CrLaTeO$_6$ in P$\bar{3}$1c; r2SCAN+U; directionally averaged linear thermal expansion coefficient α$_L$ at 200 K 2.4 10⁻⁶/K; directionally averaged linear thermal expansion coefficient α$_L$ at room temperature 3.6 10⁻⁶/K; directionally averaged linear thermal expansion coefficient α$_L$ at 400 K 4.2 10⁻⁶/K; directionally averaged linear thermal expansion coefficient α$_L$ at 500 K 4.6 10⁻⁶/K; directionally averaged linear thermal expansion coefficient α$_L$ at 700 K 5.0 10⁻⁶/K; directionally averaged linear thermal expansion coefficient α$_L$ at 1000 K 5.2 10⁻⁶/K
CaCuO2 in P4/mmm; DFT-r2SCAN; directionally averaged linear thermal expansion coefficient α$_L$ at 100 K 6.3 10⁻⁶/K; directionally averaged linear thermal expansion coefficient α$_L$ at 200 K 11.6 10⁻⁶/K; directionally averaged linear thermal expansion coefficient α$_L$ at room temperature 13.6 10⁻⁶/K; directionally averaged linear thermal expansion coefficient α$_L$ at 400 K 14.6 10⁻⁶/K; directionally averaged linear thermal expansion coefficient α$_L$ at 500 K 15.0 10⁻⁶/K; directionally averaged linear thermal expansion coefficient α$_L$ at 700 K 15.5 10⁻⁶/K
stannite-type SnHgCu$_2$Te$_4$; r2SCAN+rVV10; directionally averaged linear thermal expansion coefficient α$_L$ at 1000 K 10.0 10⁻⁶/K; directionally averaged linear thermal expansion coefficient α$_L$ at 1300 K 10.1 10⁻⁶/K
rock-salt MgSe in Fm$\bar{3}$m; DFT-r2SCAN; directionally averaged linear thermal expansion coefficient α$_L$ at 1000 K 18.4 10⁻⁶/K
WTe$_2$ in Pmn2$_1$; r2SCAN+rVV10; directionally averaged linear thermal expansion coefficient α$_L$ at 1000 K 6.3 10⁻⁶/K; directionally averaged linear thermal expansion coefficient α$_L$ at 1300 K 6.0 10⁻⁶/K
ordered W$_{0.25}$Mo$_{0.75}$ in Fm$\bar{3}$m; DFT-r2SCAN; directionally averaged linear thermal expansion coefficient α$_L$ at 1000 K 5.2 10⁻⁶/K; directionally averaged linear thermal expansion coefficient α$_L$ at 1300 K 5.2 10⁻⁶/K
calcium ferrite-type In$_2$SrO$_4$; DFT-r2SCAN; directionally averaged linear thermal expansion coefficient α$_L$ at 100 K 4.3 10⁻⁶/K; directionally averaged linear thermal expansion coefficient α$_L$ at 200 K 7.7 10⁻⁶/K; directionally averaged linear thermal expansion coefficient α$_L$ at room temperature 9.3 10⁻⁶/K; directionally averaged linear thermal expansion coefficient α$_L$ at 400 K 10.0 10⁻⁶/K; directionally averaged linear thermal expansion coefficient α$_L$ at 500 K 10.4 10⁻⁶/K; directionally averaged linear thermal expansion coefficient α$_L$ at 700 K 10.7 10⁻⁶/K
Ga3AlP4 in I-42m; DFT-r2SCAN; directionally averaged linear thermal expansion coefficient α$_L$ at 1000 K 6.0 10⁻⁶/K; directionally averaged linear thermal expansion coefficient α$_L$ at 1300 K 6.1 10⁻⁶/K
Heusler SnMnPd$_2$; DFT-r2SCAN; directionally averaged linear thermal expansion coefficient α$_L$ at 100 K 12.7 10⁻⁶/K; directionally averaged linear thermal expansion coefficient α$_L$ at 200 K 15.3 10⁻⁶/K; directionally averaged linear thermal expansion coefficient α$_L$ at room temperature 16.0 10⁻⁶/K; directionally averaged linear thermal expansion coefficient α$_L$ at 400 K 16.2 10⁻⁶/K; directionally averaged linear thermal expansion coefficient α$_L$ at 500 K 16.3 10⁻⁶/K; directionally averaged linear thermal expansion coefficient α$_L$ at 700 K 16.4 10⁻⁶/K
WSeS in P$\bar{6}$m2; r2SCAN+rVV10; directionally averaged linear thermal expansion coefficient α$_L$ at 100 K 4.7 10⁻⁶/K; directionally averaged linear thermal expansion coefficient α$_L$ at 200 K 6.6 10⁻⁶/K; directionally averaged linear thermal expansion coefficient α$_L$ at room temperature 7.2 10⁻⁶/K; directionally averaged linear thermal expansion coefficient α$_L$ at 400 K 7.5 10⁻⁶/K; directionally averaged linear thermal expansion coefficient α$_L$ at 500 K 7.6 10⁻⁶/K; directionally averaged linear thermal expansion coefficient α$_L$ at 700 K 7.7 10⁻⁶/K
MgSr$_3$GeN$_4$ in Pnna; DFT-r2SCAN; directionally averaged linear thermal expansion coefficient α$_L$ at 1000 K 12.1 10⁻⁶/K
InZr$_2$N in P6$_3$/mmc; DFT-r2SCAN; directionally averaged linear thermal expansion coefficient α$_L$ at 100 K 4.8 10⁻⁶/K; directionally averaged linear thermal expansion coefficient α$_L$ at 200 K 7.2 10⁻⁶/K; directionally averaged linear thermal expansion coefficient α$_L$ at room temperature 8.2 10⁻⁶/K; directionally averaged linear thermal expansion coefficient α$_L$ at 400 K 8.7 10⁻⁶/K; directionally averaged linear thermal expansion coefficient α$_L$ at 500 K 8.9 10⁻⁶/K; directionally averaged linear thermal expansion coefficient α$_L$ at 700 K 9.2 10⁻⁶/K
B2 RhFe; DFT-r2SCAN; directionally averaged linear thermal expansion coefficient α$_L$ at 1000 K 9.7 10⁻⁶/K; directionally averaged linear thermal expansion coefficient α$_L$ at 1300 K 9.8 10⁻⁶/K
Sr6Ni5O15 in R32; r2SCAN+U; directionally averaged linear thermal expansion coefficient α$_L$ at 100 K 6.8 10⁻⁶/K; directionally averaged linear thermal expansion coefficient α$_L$ at 200 K 10.2 10⁻⁶/K; directionally averaged linear thermal expansion coefficient α$_L$ at room temperature 11.7 10⁻⁶/K; directionally averaged linear thermal expansion coefficient α$_L$ at 400 K 12.5 10⁻⁶/K; directionally averaged linear thermal expansion coefficient α$_L$ at 500 K 12.9 10⁻⁶/K; directionally averaged linear thermal expansion coefficient α$_L$ at 700 K 13.3 10⁻⁶/K
Ti$_4$BaO$_9$ in Pmmn; DFT-r2SCAN; directionally averaged linear thermal expansion coefficient α$_L$ at 100 K 4.4 10⁻⁶/K; directionally averaged linear thermal expansion coefficient α$_L$ at 200 K 6.8 10⁻⁶/K; directionally averaged linear thermal expansion coefficient α$_L$ at room temperature 8.1 10⁻⁶/K; directionally averaged linear thermal expansion coefficient α$_L$ at 400 K 8.9 10⁻⁶/K; directionally averaged linear thermal expansion coefficient α$_L$ at 500 K 9.3 10⁻⁶/K; directionally averaged linear thermal expansion coefficient α$_L$ at 700 K 9.7 10⁻⁶/K [lab value: linear thermal expansion coefficient = 9.5 10⁻⁶/K (commercial dielectric resonator ceramic)]
FeO in C2/c; r2SCAN+U; directionally averaged linear thermal expansion coefficient α$_L$ at 100 K 5.0 10⁻⁶/K; directionally averaged linear thermal expansion coefficient α$_L$ at 200 K 9.4 10⁻⁶/K; directionally averaged linear thermal expansion coefficient α$_L$ at room temperature 11.0 10⁻⁶/K; directionally averaged linear thermal expansion coefficient α$_L$ at 400 K 11.8 10⁻⁶/K; directionally averaged linear thermal expansion coefficient α$_L$ at 500 K 12.2 10⁻⁶/K; directionally averaged linear thermal expansion coefficient α$_L$ at 700 K 12.5 10⁻⁶/K [lab value: FeO (Fm-3m): linear thermal expansion coefficient = 12 10⁻⁶/K]
loellingite FeAs$_2$; DFT-r2SCAN; directionally averaged linear thermal expansion coefficient α$_L$ at 100 K 3.7 10⁻⁶/K; directionally averaged linear thermal expansion coefficient α$_L$ at 200 K 6.8 10⁻⁶/K; directionally averaged linear thermal expansion coefficient α$_L$ at room temperature 7.8 10⁻⁶/K; directionally averaged linear thermal expansion coefficient α$_L$ at 400 K 8.2 10⁻⁶/K; directionally averaged linear thermal expansion coefficient α$_L$ at 500 K 8.4 10⁻⁶/K; directionally averaged linear thermal expansion coefficient α$_L$ at 700 K 8.6 10⁻⁶/K
ordered MgSe$_{0.5}$S$_{0.5}$ in P3m1; DFT-r2SCAN; directionally averaged linear thermal expansion coefficient α$_L$ at 200 K 4.3 10⁻⁶/K; directionally averaged linear thermal expansion coefficient α$_L$ at room temperature 5.7 10⁻⁶/K; directionally averaged linear thermal expansion coefficient α$_L$ at 400 K 6.3 10⁻⁶/K; directionally averaged linear thermal expansion coefficient α$_L$ at 500 K 6.5 10⁻⁶/K; directionally averaged linear thermal expansion coefficient α$_L$ at 700 K 6.8 10⁻⁶/K; directionally averaged linear thermal expansion coefficient α$_L$ at 1000 K 6.9 10⁻⁶/K
BiAgBa in P6$_3$/mmc; r2SCAN+rVV10; directionally averaged linear thermal expansion coefficient α$_L$ at 1000 K 14.8 10⁻⁶/K
Al7BN8 in Cm; DFT-r2SCAN; directionally averaged linear thermal expansion coefficient α$_L$ at 200 K 2.0 10⁻⁶/K; directionally averaged linear thermal expansion coefficient α$_L$ at room temperature 3.6 10⁻⁶/K; directionally averaged linear thermal expansion coefficient α$_L$ at 400 K 4.7 10⁻⁶/K; directionally averaged linear thermal expansion coefficient α$_L$ at 500 K 5.3 10⁻⁶/K; directionally averaged linear thermal expansion coefficient α$_L$ at 700 K 6.0 10⁻⁶/K; directionally averaged linear thermal expansion coefficient α$_L$ at 1000 K 6.4 10⁻⁶/K
chalcopyrite SnCdAs$_2$; r2SCAN+rVV10; directionally averaged linear thermal expansion coefficient α$_L$ at 1000 K 5.7 10⁻⁶/K; directionally averaged linear thermal expansion coefficient α$_L$ at 1300 K 5.8 10⁻⁶/K
Ca$_2$YW$_2$O$_{12}$As in I4$_1$/a; DFT-r2SCAN; directionally averaged linear thermal expansion coefficient α$_L$ at 1000 K 12.8 10⁻⁶/K
CoB in Pnma; DFT-r2SCAN; directionally averaged linear thermal expansion coefficient α$_L$ at 1000 K 10.2 10⁻⁶/K
NbO in Pm-3m; DFT-r2SCAN; directionally averaged linear thermal expansion coefficient α$_L$ at 100 K 2.2 10⁻⁶/K; directionally averaged linear thermal expansion coefficient α$_L$ at 200 K 4.3 10⁻⁶/K; directionally averaged linear thermal expansion coefficient α$_L$ at room temperature 5.4 10⁻⁶/K; directionally averaged linear thermal expansion coefficient α$_L$ at 400 K 6.1 10⁻⁶/K; directionally averaged linear thermal expansion coefficient α$_L$ at 500 K 6.4 10⁻⁶/K; directionally averaged linear thermal expansion coefficient α$_L$ at 700 K 6.8 10⁻⁶/K [lab value: linear thermal expansion coefficient = 4.8 10⁻⁶/K (295 to 1123 K, quoted in a table)]